crystal & symmetry & case & functional & remark & result & experiment \\
\hline
Co₃SrO₄ & Cmmm, no. 65 & - & DFT-r2SCAN & - & maximum local spin moment 2.335 μ_B & - \\
CrRaF₆ & R3̄m, no. 166 & in the unit cell of RaMoF₆ & DFT-HSE06 & - & maximum local spin moment 2.020 μ_B & - \\
VOCl₂ & C2/m, no. 12 & in the unit cell of NbOCl₂ & r²SCAN+rVV10 & - & maximum local spin moment 1.158 μ_B & - \\
AuCrSe₄ & P2/m, no. 10 & parallel (FM) spin order & DFT-r2SCAN & - & maximum local spin moment 2.797 μ_B & - \\
β-Pu₂O₃ & - & uniaxial strain ∥ [112̄0]: +3.6% & DFT-r2SCAN & - & maximum local spin moment 4.335 μ_B; strain-induced change in total energy 7.522 meV/atom; uniaxial tensile stress (negative in compression) 4.642 GPa & unstrained Pu2O3 (β, hexagonal La2O3 type, P-3m1): ordered moment = 0.85 μB (for Pu) \\
MoMn₂N & R3m, no. 160 & (112̄0) biaxial strain, ε = +1% & HISS & - & maximum local spin moment 3.181 μ_B & - \\
Eu2H3Br & P-3m1 & - & DFT-r2SCAN & - & maximum local spin moment 6.567 μ_B & - \\
AmO₂ & Fm3̄m, no. 225 & - & PBEsol+U & - & maximum local spin moment 5.713 μ_B & - \\
FeScO₃ & P4mm, no. 99 & - & MGGAC & - & maximum local spin moment 4.025 μ_B & FeScO3 (R3c): ordered moment = 3.71 μB (for Fe, 5 K, neutron powder diffraction) \\
β-V₂Mn₂O₇ & C2/m, no. 12 & - & r²SCAN+SOC & - & maximum local spin moment 4.479 μ_B; largest orbital moment magnitude on any atom 0.002 μ_B & V2Mn2O7 (alpha, triclinic, P-1): ordered moment = 5.19 μB (single crystal, for Mn, 4 K, single-crystal neutron diffraction refinement) \\
MnO2 & Pnnm & - & LDA+U & - & maximum local spin moment 2.862 μ_B & MnO2 (P42/mnm): ordered moment = 2.34 μB (for Mn) \\
PuNaCO₅ & P6₃/mmc, no. 194 & (112̄0) biaxial strain, ε = +2.4% & DFT-HSE06 & - & maximum local spin moment 2.433 μ_B & - \\
Li2NiPbO4 & P2/m & - & DFT-PBEsol & - & maximum local spin moment 1.547 μ_B & - \\
MnTiTe₄ & P3̄m1, no. 164 & - & HSE12s & - & maximum local spin moment 4.103 μ_B & - \\
Ni₆CrAs & P4/mmm, no. 123 & - & MVS & - & maximum local spin moment 2.934 μ_B & - \\
Fe₄BaO₇ & P6₃/m, no. 176 & +2.25% strain along [11̄00], no Poisson relaxation & DFT-HSE06 & not the ground state & maximum local spin moment 4.214 μ_B; strain-induced change in total energy 4.450 meV/atom; uniaxial tensile stress (negative in compression) 4.595 GPa & - \\